- Bi2FeAlO6 (R3): PBEsol cell parameter a 5.474 angstrom, lattice parameter c 13.56 angstrom, theoretical density 8.451 g/cc, average nearest-neighbor distance 1.996 angstrom, shortest Bi–X distance (X in the first shell) 2.307 angstrom, d_max from Bi to its first coordination shell 2.458 angstrom
- Cd4HgS5 (P3m1): PBEsol E_form -0.53 eV atom⁻¹
- AgRu (P-6m2): PBE net magnetization 0.25 Bohr magnetons per atom
- H2MnO2, two-dimensional (2D) nanosheet, ε_biax = -1% in plane: MACE-MPA-0 (machine-learned potential) (remark: without LO-TO splitting) top zone-centre optical mode 3720 cm-1
- D023 ZrAl3 (I4/mmm): PBE volume 17.4 Å^3/atom; vs experimental value: volume 17.26 Å³/atom (diffraction)
- MgZn3O4 (Amm2), ε_[010] = -1.6%, uniaxial: r2SCAN volume 11.8 Å^3/atom
- VSi (Cmmm): MACE-MPA-0 (machine-learned potential) (remark: without LO-TO splitting) top zone-centre optical mode 347 cm-1
- In4P2AsBi (R3m): SevenNet-l3i5 (machine-learned potential) E_form -0.11 eV atom⁻¹
- CaMnSnO4 (Imma), +2% uniaxial strain along [100]: LDA highest spin magnetic moment among all atomic sites 4.367 Bohr magnetons, strain energy 1.963 meV per atom, uniaxial tensile stress (negative in compression) 2.272 GPa
- Sn2Ge2S4TeSe3, sheet, +0.8% biaxial strain in its plane: PBEsol (remark: doubtful) E_vac − E_F 5.71 eV
- ScSb (P63/mmc): AM05 volume 30.8 Å^3/atom; vs experimental value: ScSb (Fm-3m): volume 24.87 Å³/atom (diffraction)
- BaPbSn2O6 (P4/mmm): PBEsol theoretical density 8.166 g/cc, average nearest-neighbor distance 2.215 angstrom, cell parameter a 4.102 angstrom, lattice parameter c 8.194 angstrom, ⟨d_NN⟩ (Sn site, 6-fold coordination) 2.050 angstrom
- WMnO4 (Cmmm): PBE net magnetization 0.73 Bohr magnetons per atom
- In2Mn2N3Cl3 (P-6m2): r2SCAN (remark: doubtful: it includes the strain energy of another functional's geometry) E_form -0.31 eV atom⁻¹
- Ti2PtNiSi2 (P2_1/m): PBEsol electronic DOS in a window of about ±0.4 eV centered on the Fermi energy 0.514 states/eV per atom
- ZrMoC2 (R-3m), -2.4% uniaxial strain along [0001]: PBE cell parameter a 3.208 angstrom, lattice parameter c 15.29 angstrom, theoretical density 7.718 g/cc, average nearest-neighbor distance 2.227 angstrom, shortest Zr–X distance (X in the first shell) 2.293 angstrom, d_max from Zr to its first coordination shell 2.293 angstrom
- AgSe (Fm-3m): RPBE theoretical band gap E_g 0.00 eV
- TlBi (Pm-3m): PBEsol+D3 electronic DOS in a window of about ±0.2 eV centered on the Fermi energy 0.556 states/eV per atom, ⟨v_F⟩ 11.50 10⁵ m/s
- Ti3Pt2CuAl6 (Imm2), +1% biaxial strain in the (010) plane: LDA cell parameter a 3.880 angstrom, unit cell dimension b 3.868 angstrom, lattice parameter c 23.50 angstrom, theoretical density 7.148 g/cc, average nearest-neighbor distance 2.664 angstrom, shortest Pt–X distance (X in the first shell) 2.594 angstrom
- ScGe2SbS5 (P3m1): r2SCAN+rVV10 direction-averaged hole mass m_h (harmonic mean) 0.865 m_e
- HfPtVTe6 (P3m1): optB88-vdW (remark: doubtful: it includes the strain energy of another functional's geometry) E_form -0.41 eV atom⁻¹
- Ge2MoCrTe6, two-dimensional (2D) nanosheet, ε_biax = -2% in plane: PBEsol (remark: doubtful) E_vac − E_F 4.85 eV
- HfZrTi2Ge4Si4 (C222), ε_[010] = +1.5%, uniaxial: optB88-vdW electronic DOS in a window of about ±0.4 eV centered on the Fermi energy 0.379 states/eV per atom
- SnSi3O8 (P2/m): PBE E_form -2.26 eV atom⁻¹
- Pt2Si (P6_3/mmc), at 4 GPa: PBEsol electronic DOS in a window of about ±0.2 eV centered on the Fermi energy 0.424 states/eV per atom
- Si2GeO6 (C222), +1.2% biaxial strain in the (100) plane: PBEsol electron effective mass m* 0.54 m_e
- SnGeTe2 (R-3m), +0.8% biaxial strain in the (0001) plane: r2SCAN cell parameter a 4.393 angstrom, lattice parameter c 21.29 angstrom, theoretical density 6.251 g/cc, average nearest-neighbor distance 3.062 angstrom, shortest Ge–X distance (X in the first shell) 3.028 angstrom, d_max from Ge to its first coordination shell 3.028 angstrom
- WO3 (P-42_1m), ε_biax = +1.2% in the (001) plane: PET-OMAD-S (machine-learned potential) volume 14.1 Å^3/atom; vs experimental value: unstrained WO3 (P21/c): volume 13.22 Å³/atom (diffraction)
- MoSSe (P-3m1), P-3m1-ordered, unlike-pair fraction 10%: PBE+D3(BJ) theoretical density 6.200 g/cc, average nearest-neighbor distance 2.444 angstrom
- wurtzite SiGe (P63mc): GFN1-xTB (tight binding) energy difference ΔE with respect to the Cm phase 12.83 meV per atom
- NaAgH2O2 (Pma2), ε_biax = -1.2% in the (010) plane: vdW-DF-cx theoretical band gap E_g 1.40 eV
- GeSb2Te4, sheet: LDA ionisation energy 5.01 eV